Computed values

crystal & space group & system & observed & functional & remark & result \\
\hline
CaFe2Si4O12 & C2 & - & - & PBE+U & - & maximum spin magnetic moment on a single atom 4.350 μB \\
Mn2OSe & P-4m2 & under biaxial strain of +2% in the (001) plane & - & HSEsol & - & maximum spin magnetic moment on a single atom 4.287 μB \\
Sr3LaMn2O8 & Amm2 & - & - & r2SCAN & - & maximum spin magnetic moment on a single atom 3.370 μB \\
K4CoSi2O7 & P-1 & - & - & r2SCAN & - & maximum spin magnetic moment on a single atom 2.620 μB \\
ordered W0.5Mo0.5VO5 & P-4 & +2% [100] uniaxial strain, lateral dimensions fixed & - & LDA+U & - & maximum spin magnetic moment on a single atom 0.987 μB \\
B2 HfCo & Pm-3m & - & - & PBE & not the ground state; doubtful & maximum spin magnetic moment on a single atom 0.694 μB \\
Hg2MnAs2O9 & I4cm & - & - & r2SCAN & - & maximum spin magnetic moment on a single atom 2.550 μB \\
CaFeOS & Cmc21 & - & - & vdW-DF-cx & - & maximum spin magnetic moment on a single atom 2.970 μB \\
LiFeNbO4 & Imma & shear strain of +1.5% between the [100] and [010] directions & - & PBE & - & maximum spin magnetic moment on a single atom 3.615 μB; total energy per atom referenced to zero strain 0.226 meV/atom; shear stress τ 0.422 GPa \\
ordered MnZr0.5Ti0.5O3 & R3 & under biaxial strain of -0.75% in the (0001) plane & - & LDA & - & maximum spin magnetic moment on a single atom 4.174 μB; total energy per atom referenced to zero strain 1.410 meV/atom; mean biaxial stress (tension positive) -2.534 GPa \\
HgMnSbO4 & P4322 & - & - & r2SCAN & - & maximum spin magnetic moment on a single atom 4.460 μB \\
Gd2CO5 & Cmcm & - & - & PBE+U & - & maximum spin magnetic moment on a single atom 6.840 μB \\
CsTiBr3 & P63/mmc & under biaxial strain of +1% in the (0001) plane & - & PBEsol & doubtful: the k-mesh, or the interpolation on it, may be too coarse & maximum spin magnetic moment on a single atom 1.050 μB \\
B2 MnPd & Pm-3m & - & MnPd (CuAuI type, P4/mmm): ordered moment 4.4 μB (for Mn, 298 K, neutron diffraction) & PBEsol & - & maximum spin magnetic moment on a single atom 3.775 μB \\
Ca2Ni3Si2 & Pmma & - & - & PBE & - & maximum spin magnetic moment on a single atom 0.000 μB \\
CdMnSe2 & Cm & +2.25% strain applied along the [001] axis & - & r2SCAN & - & maximum spin magnetic moment on a single atom 4.234 μB \\
Rb2CoNiF6 & P4/mmm & - & - & r2SCAN & - & maximum spin magnetic moment on a single atom 2.770 μB \\
La2NiHfO6 & P4/mmm & - & - & PBE & doubtful & maximum spin magnetic moment on a single atom 0.553 μB \\
CoS2O5 & C2/c & - & - & r2SCAN & - & maximum spin magnetic moment on a single atom 2.730 μB \\
MgZnMn3O8 & P63mc & - & - & r2SCAN & - & maximum spin magnetic moment on a single atom 2.910 μB \\
CuMnO2 & P-1 & pressurized to 2.5 GPa & CuMnO2 (triclinic low-temperature crednerite (C-1 setting), P-1) at ambient pressure: ordered moment 3.03 μB (for Mn, 4 K, neutron powder diffraction) & HSE06 & - & maximum spin magnetic moment on a single atom 3.735 μB \\
MnFeO3 & R3c & pressurized to 6 GPa & - & PBE+U & - & maximum spin magnetic moment on a single atom 4.160 μB \\
Lu9V10Ge10 & Immm & - & - & PBE & - & maximum spin magnetic moment on a single atom 0.000 μB \\
HfRuTi2O8 & P2 & at the lattice parameters of HfZrTi2O8 & - & PBE & - & maximum spin magnetic moment on a single atom 1.096 μB \\
LiNbO3-type MnTiO3 & - & +3% biaxial (0001) strain at constant perpendicular cell length & unstrained MnTiO3 (R3c): ordered moment 3.9 μB (for Mn, 2 K, neutron diffraction) & PBE & - & maximum spin magnetic moment on a single atom 4.362 μB; total energy per atom referenced to zero strain 20.74 meV/atom; mean biaxial stress (tension positive) 9.937 GPa \\
MnS & P63/mmc & - & MnS (α, Fm-3m): ordered moment 5 μB (for Mn, 4.2 K) & HSE03 & - & maximum spin magnetic moment on a single atom 4.286 μB \\
MgPb3V2O9 & Cm & - & - & PBE+U & - & maximum spin magnetic moment on a single atom 0.000 μB \\
VCl2 & C2/m & +2.25% biaxial (001) strain at constant perpendicular cell length & - & optB88-vdW & - & maximum spin magnetic moment on a single atom 2.564 μB \\
AgCrS2 & R3m & magnetic moments reversed on every other (10-11) plane & AgCrS2 (R3m): ordered moment 2.66 μB (for Cr, 1.5 K, neutron powder diffraction) & PBEsol & - & maximum spin magnetic moment on a single atom 2.642 μB; energy difference ΔE relative to the ferromagnetically initialised solution -20.36 meV per Cr atom \\
MgMnTe2 & P3m1 & - & - & PBE & not the ground state & maximum spin magnetic moment on a single atom 4.351 μB \\
CoNi11O16 & P-4m2 & - & - & PBE+U & - & maximum spin magnetic moment on a single atom 3.010 μB \\
TiCr2Ge6 & C222 & under biaxial strain of -1.5% in the (001) plane & - & BLYP & - & maximum spin magnetic moment on a single atom 1.419 μB; total energy per atom referenced to zero strain 3.029 meV/atom; mean biaxial stress (tension positive) -2.155 GPa \\